DFT results

[rev-vdW-DF2] PoZr (P63/mmc, #194) (remark: without LO-TO splitting): highest phonon wavenumber at q = 0 (without LO–TO splitting) = 175 cm^-1
[PBEsol] FeGaMnW (F-43m, #216) (remark: without LO-TO splitting): highest phonon wavenumber at q = 0 (without LO–TO splitting) = 310 cm^-1
[PBEsol] RbCdCl2Br (P4/mmm) (remark: without LO-TO splitting): highest phonon wavenumber at q = 0 (without LO–TO splitting) = 243 cm^-1
[MACE-MPA-0 (machine-learned potential)] O6RuSr2Zr (Fm-3m, #225) (remark: without LO-TO splitting): highest phonon wavenumber at q = 0 (without LO–TO splitting) = 764 cm^-1
[r2SCAN+D3(BJ)] C10H10Cl4N2Pt (C2/m), at 1 GPa (remark: without LO-TO splitting): highest phonon wavenumber at q = 0 (without LO–TO splitting) = 3257 cm^-1
[PET-MAD-S 1.6 (machine-learned potential)] S2Sc2Te (Immm, #71) (remark: without LO-TO splitting): highest phonon wavenumber at q = 0 (without LO–TO splitting) = 318 cm^-1
[SevenNet-l3i5 (machine-learned potential)] O8P2SnSr (C2/m, #12) (remark: without LO-TO splitting): highest phonon wavenumber at q = 0 (without LO–TO splitting) = 1138 cm^-1
[PET-OMat-S (machine-learned potential)] FeMn4Ni4Pt (P4mm, #99) (remark: doubtful: it relaxed to a cell whose proportions differ from the given one's by over 8%; without LO-TO splitting): highest phonon wavenumber at q = 0 (without LO–TO splitting) = 261 cm^-1
[MACE-MPA-0 (machine-learned potential)] AuBa4Ru (C2/m, #12) (remark: without LO-TO splitting): highest phonon wavenumber at q = 0 (without LO–TO splitting) = 94 cm^-1
[PET-OMat-S (machine-learned potential)] AlHg2NaS4 (I-42m, #121) (remark: without LO-TO splitting): highest phonon wavenumber at q = 0 (without LO–TO splitting) = 418 cm^-1
[PBEsol] CoFe2NiPt2 (P4mm, #99) (remark: without LO-TO splitting): highest phonon wavenumber at q = 0 (without LO–TO splitting) = 272 cm^-1
[PBEsol+D3] AgC2Rb (P42/mmc, #131) (remark: without LO-TO splitting): highest phonon wavenumber at q = 0 (without LO–TO splitting) = 1992 cm^-1; vs measured: AgC2Rb (P4/mmm): highest zone-centre phonon = 1961 cm⁻¹ (powder, Raman)
[SevenNet-0 (machine-learned potential)] AgIr2Ru4 (Imm2, #44) (remark: doubtful: it relaxed to a cell whose proportions differ from the given one's by over 8%; without LO-TO splitting): highest phonon wavenumber at q = 0 (without LO–TO splitting) = 199 cm^-1
[PET-OMat-S (machine-learned potential)] Al2In2NSb3 (Pmm2, #25) (remark: without LO-TO splitting): highest phonon wavenumber at q = 0 (without LO–TO splitting) = 658 cm^-1
[MACE-MPA-0 (machine-learned potential)] AlAuPt2 (P4/mmm, #123) (remark: without LO-TO splitting): highest phonon wavenumber at q = 0 (without LO–TO splitting) = 298 cm^-1
[PBEsol] CmCl3 (P63/m), +1.2% shear strain between [11-20] and [1-100] (remark: without LO-TO splitting): highest phonon wavenumber at q = 0 (without LO–TO splitting) = 261 cm^-1
[PET-OMat-S (machine-learned potential)] Ca2Ga3LaPdPt2 (Amm2, #38) (remark: without LO-TO splitting): highest phonon wavenumber at q = 0 (without LO–TO splitting) = 214 cm^-1
[PBEsol] P14SnZn (Pnma, #62), +3% uniaxial deformation along [010], cell otherwise fixed (remark: without LO-TO splitting): highest phonon wavenumber at q = 0 (without LO–TO splitting) = 454 cm^-1
[PET-MAD-S 1.6+D3(BJ) (machine-learned potential)] MgHg6Te7 (R3m) (remark: without LO-TO splitting): highest phonon wavenumber at q = 0 (without LO–TO splitting) = 269 cm^-1
[MACE-MPA-0 (machine-learned potential)] Cl2I2K2Mg (I4/mmm, #139) (remark: without LO-TO splitting): highest phonon wavenumber at q = 0 (without LO–TO splitting) = 226 cm^-1
[PET-MAD-S 1.6 (machine-learned potential)] Be2Hf (P6/mmm, #191), +2.25% uniaxial deformation along [11-20], cell otherwise fixed (remark: without LO-TO splitting): highest phonon wavenumber at q = 0 (without LO–TO splitting) = 583 cm^-1
[SevenNet-0 (machine-learned potential)] GeH6Sr (Fm-3m, #225) (remark: without LO-TO splitting): highest phonon wavenumber at q = 0 (without LO–TO splitting) = 1852 cm^-1
[PET-OMat-S (machine-learned potential)] HfSeSi (P4/nmm, #129), biaxially strained by -1% in the (100) plane (remark: without LO-TO splitting): highest phonon wavenumber at q = 0 (without LO–TO splitting) = 328 cm^-1
[PET-OMAD-S (machine-learned potential)] Cu2P2Sn (I-42d, #122) (remark: without LO-TO splitting): highest phonon wavenumber at q = 0 (without LO–TO splitting) = 363 cm^-1
[PET-MAD-S 1.6 (machine-learned potential)] C6Si5Sn3 (R3m, #160) (remark: without LO-TO splitting): highest phonon wavenumber at q = 0 (without LO–TO splitting) = 1094 cm^-1
[r2SCAN] CsPtO6I (P312) (remark: without LO-TO splitting): highest phonon wavenumber at q = 0 (without LO–TO splitting) = 666 cm^-1
[PBEsol] Ni5S (C2/m, #12) (remark: without LO-TO splitting): highest phonon wavenumber at q = 0 (without LO–TO splitting) = 399 cm^-1
[PBEsol] MgN2Ti (I41/amd, #141) (remark: without LO-TO splitting): highest phonon wavenumber at q = 0 (without LO–TO splitting) = 590 cm^-1
[PBEsol] Hf2FePdP2 (P-4m2) (remark: without LO-TO splitting): highest phonon wavenumber at q = 0 (without LO–TO splitting) = 324 cm^-1
[PBEsol] FeNb2Ni9 (P4/mmm, #123) (remark: without LO-TO splitting): highest phonon wavenumber at q = 0 (without LO–TO splitting) = 268 cm^-1
[MACE-MPA-0 (machine-learned potential)] tetragonal SeTl (I4/mcm, #140) (remark: without LO-TO splitting): highest phonon wavenumber at q = 0 (without LO–TO splitting) = 184 cm^-1
[MACE-MPA-0 (machine-learned potential)] C2Mo2N4Nb3V (Cm, #8) (remark: without LO-TO splitting): highest phonon wavenumber at q = 0 (without LO–TO splitting) = 607 cm^-1